First-principles data

compound & symmetry & case & measured & functional & remark & result \\
\hline
CuAlSnSe4 & I-4 & (116) surface & - & r²SCAN & perhaps lowered by a distortion & surface energy 0.6 J/m² \\
monoclinic copper gold silicide Cu$_8$Au$_2$Si & #12 & (20$\bar{1}$) face & - & r²SCAN & - & surface energy 1.4 J/m² \\
hexagonal TaCr$_2$ intermetallic & #194 & - & volume 14.11 Å³/atom (diffraction) & LDA & - & volume 13 Å³ per atom \\
rhombohedral magnesium mercury sulfide Mg$_4$HgS$_5$ & #160 & - & - & r²SCAN & - & shear modulus 19 GPa; Young's modulus 52 GPa \\